Formula & Space group & System & Theory & Remark & Result & lab value \\
\hline
α-cristobalite GeO2 & P41212 & - & PBE0@PBE & - & computed band gap 6.06 eV & GeO2 (rutile, P42/mnm): band gap 4.68 eV (10 K, optical absorption) \\
TaWTe$_{4}$ & - & nanosheet & DFT (PBEsol) & - & work function 4.96 eV & - \\
MnCo & P4/mmm, #123 & - & MEAM (force field) & - & bulk modulus 176 GPa & - \\
B20 CoSi & P213 & - & PET-OMat-S (machine-learned potential) & - & volume 10.9 Å³/atom & - \\
KBiO3 & R-3c & - & MACE-MPA-0+D3(BJ) (machine-learned potential) & - & energy of formation -1.35 eV/atom & - \\
InPb$_{4}$Te$_{5}$(100) slab & I4/mmm, #139 & 4.5 Å thick film & DFT (PBEsol) & doubtful & density of states within about 0.2 eV of the Fermi level 0.133 states/eV per atom & - \\
SnGeSi4O12 & C2 & - & TPSS & doubtful: it includes the strain energy of another functional's geometry & energy of mixing from GeSi2O6 and SnSi2O6 in the C2 structure 4.587 meV/atom & - \\
NaLiTaNbS6 & R3 & - & PET-OMat-S (machine-learned potential) & - & volume 21.1 Å³/atom & - \\
YSc2In2N5 & R3m & - & DFT (PBE) & - & energy of formation -0.95 eV/atom & - \\
AlGaSb$_{2}$ & P$\bar{4}$m2, #115 & - & PET-OMAD-S (machine-learned potential) & - & elastic Debye temperature 257.3 K & - \\
Cu2InGaO4 & P-6m2 & neutral O interstitial, 48-atom cell & r2SCAN+rVV10 & - & net spin moment of the cell 2 μB; largest spin moment on one atom 0.453 μB & - \\
PdAuSn8 & C222 & (010) surface, 5.8 Å film & PET-MAD-S 1.6 (machine-learned potential) & - & surface energy 0.34 J/m2 & - \\
graphite (carbon) & P6$_{3}$/mmc, #194 & nanosheet, 2-layer stack & DFT-LDA & - & cleavage energy 0.17 J/m2 & - \\
HfZr$_{3}$Se$_{8}$ & P$\bar{3}$m1, #164 & nanosheet, 3-layer stack & PET-OMAD-S+D3(BJ) (machine-learned potential) & - & cleavage energy 0.79 J/m2 & - \\
MgPb$_{2}$SSe$_{2}$ & P$\bar{3}$m1, #164 & neutral Pb-on-Mg antisite defect, calculated in a cell of 24 atoms & HSE06@PBE & - & computed widest gap near the Fermi level 0.575 eV; computed gap between filled and empty levels 0.575 eV & - \\
InAlO$_{3}$(11$\bar{2}$0) slab & R3c, #161 & 5.2 Å thick film & vdW-DF & - & electron affinity 4.80 eV & - \\
MoTeSe & - & sheet & DFT (PBEsol) & - & mean electron mass 0.60 m_e & - \\
Ta2TiNbB4 & P2/m & - & vdW-DF-cx & - & density of states within about 0.4 eV of the Fermi level 0.242 states/eV per atom & - \\
GaAlSbAs & R3m, #160 & - & DFT (PBE) & - & lattice constant a 4.242 Å; lattice constant c 20.62 Å; density 4.549 g/cm³; mean distance to the nearest neighbour 2.543 Å; mean distance from Sb to its 4 nearest neighbours 2.645 Å; mean distance from As to its 4 nearest neighbours 2.540 Å & - \\
β-hafnium nitride chloride & - & neutral Hf vacancy, +1.6% biaxial epitaxial strain on (0001) (ordered-phase indexing), 24-atom simulation cell, elemental phases as reference & r2SCAN+rVV10 & doubtful: it includes the strain energy of another functional's geometry & defect formation energy 12.52 eV & - \\
Ga$_{2}$AlSbAs$_{2}$ & Imm2, #44 & - & DFT (PBEsol) & - & volume 24.9 Å³/atom & - \\
InGaNAs & P3m1, #156 & substitutional O on the N site, at a (0001) biaxial strain of +2.4% (ordered structure's axes), site fraction 1/9 & DFT (PBEsol) & - & density of states within about 0.4 eV of the Fermi level 0.319 states/eV per atom & - \\
InGaSb$_{2}$ & P3m1, #156 & substitutional Te on the Sb site (next to 3 Ga and 1 In), dopant: Te, 5.56% & DFT (PBEsol) & - & lattice constant a 4.487 Å; lattice constant c 7.325 Å; mean distance from the doped site to its 4 nearest neighbours 2.848 Å; change in volume per atom 1.133 % & - \\
Mg2Cl3Br & P3m1 & neutral Cl vacancy (site 3 of 3), 24-atom cell & HSE06@PBE & - & computed widest gap near the Fermi level 2.652 eV; computed gap between filled and empty levels 1.001 eV; net spin moment of the cell 1 μB; largest spin moment on one atom 0.033 μB & - \\
layered Li2MnO3 & C2/m & - & r2SCAN meta-GGA & - & largest spin moment on one atom 2.482 μB & ordered moment 2.345 μB (for Mn, 6 K, neutron powder diffraction) \\
InGa$_{2}$N$_{3}$ & Cm, #8 & substitutional Pb on the In site (site 1 of 2), 1/4 substitution & r2SCAN meta-GGA & - & computed widest gap near the Fermi level 0.503 eV; computed gap between filled and empty levels 0.000 eV & - \\
Rb$_{3}$NbO$_{8}$ & I$\bar{4}$2m, #121 & substitutional N on the O site (site 1 of 2), 1/16 substitution & HSE06@PBE & - & computed widest gap near the Fermi level 3.232 eV; computed gap between filled and empty levels 3.232 eV; net spin moment of the cell 1 μB; largest spin moment on one atom 0.249 μB & - \\
nickel germanide (NiGe) & - & (100)-oriented film, slab thickness of about 8 Å & rVV10 & - & work function 4.77 eV & - \\
TaMo & Pm$\bar{3}$m, #221 & - & DFT-LDA & - & volume 15.9 Å³/atom & - \\
Co & Fm-3m & (001) surface, 3.5 Å film & MEAM (force field) & - & surface energy 1.91 J/m2 & Co (Fm-3m): mean surface energy 1.95 J/m² (solid-vapour, near melting point) \\
Ba$_{2}$OI$_{2}$ & Ibam, #72 & - & DFT-LDA & - & computed widest gap near the Fermi level 2.617 eV; computed gap between filled and empty levels 2.617 eV & - \\
BaSr3Ag8As8 & I4/mmm & - & DFT (PBE) & - & density of states within about 0.4 eV of the Fermi level 0.352 states/eV per atom; energy of mixing from BaAg2As2 and SrAg2As2 in the I4/mmm structure 3.118 meV/atom & - \\